NaP2TeO8 (C2/m, monoclinic)
functional: r2SCAN meta-GGA
E_f: -1.88 eV per atom

FrLiSO3·2H2O (Cm, monoclinic)
functional: r2SCAN meta-GGA
E_f: -1.46 eV per atom

praseodymium zinc germanide (Pr2Zn6Ge3) (P-62m, hexagonal)
functional: r2SCAN meta-GGA
E_f: -0.48 eV per atom

cobalt gallium selenide (CoGaSe3) (Pnma, orthorhombic)
functional: r2SCAN meta-GGA
E_f: -0.48 eV per atom

Ba6IrPt2Au (R3)
functional: r2SCAN meta-GGA
E_f: -0.57 eV per atom

thorium copper silicide (ThCu4Si3) (P4/mmm, tetragonal)
functional: r2SCAN meta-GGA
E_f: -0.38 eV per atom

C10H10Cl10Cu3N2 (P-1, triclinic)
functional: r²SCAN+rVV10
E_f: -0.36 eV per atom

Zr2FeGa3 (P63/mmc)
functional: r2SCAN meta-GGA
E_f: -0.52 eV per atom

intermetallic YPtAg (P-1, triclinic)
functional: r2SCAN meta-GGA
E_f: -0.81 eV per atom

lithium palladium oxide (LiPdO2) (P-1, triclinic)
functional: r2SCAN meta-GGA
E_f: -1.15 eV per atom

Cu3(PO4)2·H2O (C2/c, monoclinic)
functional: r²SCAN+U
E_f: -1.65 eV per atom

Bi3PoCl7 (P3m1, trigonal)
functional: r²SCAN+rVV10
E_f: -1.03 eV per atom

N2O4 (P21/c)
functional: r²SCAN+rVV10
E_f: -0.23 eV per atom

ilmenite CoTiO3
functional: r²SCAN+U
E_f: -2.51 eV per atom
measured: formation enthalpy = -1208 kJ/mol (298 K, Kubaschewski's thermochemical tables)

scandium cobalt silicide (Sc3Co2Si2) (Pbcm, orthorhombic)
functional: r2SCAN meta-GGA
E_f: -0.66 eV per atom

intermetallic Ta2NbW (Fm-3m, cubic)
functional: r2SCAN meta-GGA
E_f: -0.05 eV per atom

yttrium magnesium antimonide (YMg2Sb2) (P-3m1, trigonal)
functional: r²SCAN+rVV10
E_f: -0.74 eV per atom

intermetallic Ba2IrGa6 (P-3m1, trigonal)
functional: r2SCAN meta-GGA
E_f: -0.46 eV per atom

strontium iridium silver carbide (Sr2IrAgC) (P4/mmm, tetragonal)
functional: r2SCAN meta-GGA
E_f: -0.28 eV per atom

intermetallic Y2Ru2Zn (Immm, orthorhombic)
functional: r2SCAN meta-GGA
E_f: -0.36 eV per atom

Ti2PdAu (P4/mmm)
functional: r2SCAN meta-GGA
E_f: -0.48 eV per atom

ScMg4Zn7 (P3m1)
functional: r2SCAN meta-GGA
E_f: -0.19 eV per atom

scandium cobalt ruthenium silicide (ScCoRuSi2) (I-4m2, tetragonal)
functional: r2SCAN meta-GGA
E_f: -0.77 eV per atom

intermetallic YRhBi (P-62m, hexagonal)
functional: r2SCAN meta-GGA
E_f: -0.83 eV per atom

Ca2Ni4Ga3Ge (P-4m2)
functional: r2SCAN meta-GGA
E_f: -0.46 eV per atom

Sc8SiSe4S3 (R-3m, rhombohedral)
functional: r2SCAN meta-GGA
E_f: -1.83 eV per atom

MoSi2-type Au2Al
functional: r2SCAN meta-GGA
E_f: -0.31 eV per atom
measured: Au2Al (γ): formation enthalpy = -104.7 kJ/mol

Cs3AgCo2Cl8 (P-3m1)
functional: r²SCAN+U+rVV10
E_f: -1.55 eV per atom

intermetallic ZrTi2Pd8 (C2/m, monoclinic)
functional: r2SCAN meta-GGA
E_f: -0.66 eV per atom

intermetallic Co2NiCu (R3m, rhombohedral)
functional: r2SCAN meta-GGA
E_f: 0.05 eV per atom

C14H19N3O3 (P21, monoclinic)
functional: r²SCAN+rVV10
E_f: -0.27 eV per atom

bismuth copper sulfide (BiCuS) (Pnma, orthorhombic)
functional: r2SCAN meta-GGA
E_f: -0.17 eV per atom